Within HSE, HfZrTa$_2$N$_4$ [Pmm2, No. 25] is found to have a calculated VBM–CBM gap of 0.0 eV. Cd$_4$Se$_2$STe [Pm, No. 6] was studied in r²SCAN, where its calculated VBM–CBM gap equals 0.7 eV. Within HSE, AlAs [P42/mnm] is found to have a calculated VBM–CBM gap of 2.1 eV. Measurements on AlAs (F-43m) find a band gap of 2.16 eV (approximate). Within MS-PBEl, CaScSb [I4/mmm] is found to have a calculated VBM–CBM gap of 0.0 eV. Within evGW0@r²SCAN, BaCN$_2$ (barium carbodiimide) [R$\bar{3}$m, No. 166] is found to have a calculated VBM–CBM gap of 4.6 eV. Within HSE, CaLaPd$_2$As$_2$ [P$\bar{3}$m1, No. 164] (+3.6% uniaxial strain along [11-20], other dimensions held) is found to have a calculated VBM–CBM gap of 0.0 eV. C (carbon) [Fd$\bar{3}$m, No. 227] was studied in DSH, where its calculated VBM–CBM gap equals 5.6 eV. When it is measured, the band gap is 5.45 eV (diamond). Pt$_4$AgTiCu$_4$ [Pmmm, No. 47] (at 10 GPa) was studied in HSE, where its calculated VBM–CBM gap equals 0.0 eV. Ti$_2$Co$_3$NiAl$_6$ [I4mm, No. 107] was studied in LDA, where its calculated VBM–CBM gap equals 0.0 eV. Within TPSS, Rb2S [Fm-3m] (on the lattice of K2S) is found to have a calculated VBM–CBM gap of 2.7 eV. Within GGA-PBEsol, hcp metallic silver [P6$_3$/mmc, No. 194] (+1.5% shear strain between [11-20] and [0001]) is found to have a calculated VBM–CBM gap of 0.0 eV. When unstrained Ag (phase not stated) is measured, the band gap is 0 eV (a metal, no gap). Within HSE, Ag$_3$SeF [R3, No. 146] is found to have a calculated VBM–CBM gap of 1.2 eV. ZnSiSb$_2$ [Pna2$_1$, No. 33] was studied in r²SCAN+D3(BJ), where its calculated VBM–CBM gap equals 0.6 eV. Within r²SCAN, Cs$_2$RbRhCl$_6$ [Fm$\bar{3}$m, No. 225] is found to have a calculated VBM–CBM gap of 2.1 eV. Mg$_4$ZnO$_5$ [I4/m, No. 87] was studied in GGA-PBEsol, where its calculated VBM–CBM gap equals 3.2 eV. Within TASK, Ca$_2$AlBiO$_6$ [I4/m, No. 87] is found to have a calculated VBM–CBM gap of 2.6 eV. Within optB88-vdW, RbCuCl$_2$ [C2/m, No. 12] is found to have a calculated VBM–CBM gap of 3.0 eV. Ta$_2$O$_5$ (ditantalum pentoxide) [Pmmn, No. 59] (on the lattice of V2O5) was studied in DD-RSH-CAM, where its calculated VBM–CBM gap equals 5.5 eV. As measured, unstrained Ta2O5 (phase not stated) has a band gap of 4.1 eV (approximate value). KNaTiF6 [P312] (+2% biaxial strain in the (10-10) plane) was studied in DD-RSH-CAM, where its calculated VBM–CBM gap equals 12.6 eV. MoSi2-type Au$_2$Al [I4/mmm, No. 139] (+0.5% biaxial strain in the (001) plane) was studied in GGA-PBEsol, where its calculated VBM–CBM gap equals 0.0 eV. Experimentally, unstrained Au2Al (phase not stated) has a band gap of 0 eV (metallic, no gap). CuNbVO$_6$ [P1, No. 1] was studied in M05, where its calculated VBM–CBM gap equals 4.0 eV. 3R-NbS2 [R3m] (+1% biaxial strain in the (0001) plane, other dimensions held) was studied in optB88-vdW, where its calculated VBM–CBM gap equals 0.0 eV. In the lab, unstrained NbS2 (P63/mmc) shows a band gap of 0 eV (a metal, no gap). Within HISS+SOC, Ba$_2$LiO$_2$Br [R$\bar{3}$m, No. 166] is found to have a calculated VBM–CBM gap of 4.7 eV. Within HSE, LaPtSb [I4$_1$md, No. 109] is found to have a calculated VBM–CBM gap of 0.0 eV.